First-principles data

* RbSrPd₄(1 1 0) surface [No. 216]: DFT (LDA) surface energy 1.14 J/m2
* CsCl-type RuSi, compare: structure: DFT (LDA) volume in LDA 12.11 Å³ per atom, formation energy in LDA -0.704 eV per atom; vs experiment: RuSi (phase not stated): formation enthalpy -0.347 eV/atom (298 K)
* Ni₂TaAl [No. 225]: DFT (r2SCAN) density 10.34 g/cm³, energy above competing phases 8 meV/atom, cohesive energy 5.69 eV/atom, states at Fermi level 0.51 per eV per atom
* La₃Fe₂H₁₃ [No. 160]: hybrid DFT (HSE06) calculated band gap 2.96 eV
* Na3CuF4 [P-3m1]: DD-r2SCANH with spin-orbit coupling excess of the least direct gap over the band gap by DD-r2SCANH 1.11 eV
* Pr₂Pt [No. 62]: DFT (r2SCAN) formation energy -0.87 eV/atom
* PtGeP [No. 198]: DFT (PBE) density 9.47 g/cm³, energy above competing phases 103 meV/atom, cohesive energy 4.68 eV/atom, states at Fermi level 0.66 per eV per atom
* In in Ag at 505 °C and −1.5 GPa: DFT (PBEsol) (remark: positive pressure is hydrostatic tension) solute-vacancy binding energy 0.0961 eV, exchange barrier 0.505 eV, attempt frequency 1.95 THz
* Rb2ScInO4 [Pm]: hybrid DFT (HSE06) calculated band gap 4.40 eV
* alpha-B [No. 166], Hᵢ: the study of a defect (r2SCAN, against HSE06's band edges) defect's formation energy in mid-gap, under the growth that favours it 2.64 eV
* Ta₃MoC₄ [No. 221]: DFT (r2SCAN) volume 10.9 Å³/atom
* HfO2: monoclinic HfO2 with 2 Ta added, and 2 Hf and 1 O removed, in charge state +2, structure d9c898: DFT (r2SCAN) energy from the start -0.36 eV
* ZrF₆-pillared Ni(pyrazine)2 framework at a strain of +1%: r2SCAN-D4 binding of Xe 32.7 kJ/mol
* Ac₃Au₂Si₂ [No. 71]: DFT (r2SCAN) volume 28.2 Å³/atom
* TiSb₂(1 1 2) surface [No. 140]: DFT (PBE) work function 4.31 eV
* Cu3Au-type NbIr₃: DFT (r2SCAN) volume 14.8 Å³/atom; vs experiment: volume 14.72 Å³/atom (diffraction)
* half-Heusler NaZnAs(3 3 1) surface: r2SCAN+rVV10 surface energy 0.42 J/m2
* H|Si3|Cl at −2.5% strain with 19.5×10¹² electrons per cm²: VASP (PBE, rigid bands) Stark shift of the gap -45 meV
* LiPt₃(2 2 1) surface [No. 221]: DFT (PBE) surface energy 1.56 J/m2
* tetragonal BiOCl [P4/nmm]: DFT (r2SCAN) net magnetic moment 0.00 μB/atom
* TiNiBi [F-43m]: hybrid DFT (HSE06) calculated band gap 0.00 eV
* ThGa2 [I41/amd], (105) surface: r2SCAN+rVV10 work function 4.07 eV
* InAl₃N₄ [No. 6]: DFT (r2SCAN) energy above competing phases 70 meV/atom
* Rh2(bicyclopentanedicarboxylate)(difluoroterephthalate)(tetrazine): r2SCAN-D4 binding of CF4 22.8 kJ/mol, binding of NF3 22.7 kJ/mol, density 1.02 g/cm³, largest sphere that passes 4.7 Å
* ThRhAs [No. 62]: DFT (r2SCAN) formation energy -1.31 eV/atom
* type-A epitaxial CoSi₂ on 2 × 10²⁰ cm⁻³ doped Si with 1/3 boron occupancy in plane 1: VASP (PBE) Fermi level's depth in the slab's own bands 0.00 eV, log10 of the n-type contact resistivity -8.95 Ω cm², log10 of the p-type contact resistivity -8.60 Ω cm²
* Pt₇AuO₁₆ [No. 12]: hybrid DFT (HSE06) density 11.79 g/cm³
* HgSb₂S₄ [No. 12]: r2SCAN+rVV10 volume 26.9 Å³/atom
* Cs₂EuBr₄ [No. 139]: DFT (PBEsol) energy to lift an f electron into the empty bands, in the Hubbard-I limit 2.8 eV
* K2BeO2 [P21/c], (10-2) surface: DFT (r2SCAN) surface energy 0.41 J/m2
* 4H-SiC, doped with 10^19.3 cm⁻³ Al, grown at 2175 °C with anion share 1 and 10^−1 bar of hydrogen: our DFT code (r2SCAN) (remark: hydrogen from H2 or its compound with the anion, whichever gives it the lower chemical potential; in holes, at the solubility limit) log10 of the doping limit per cm³ 20.63
* Si: the Si(001) surface with 1 B and 2 Si added, structure a91b6a: DFT (r2SCAN) energy from the start -0.26 eV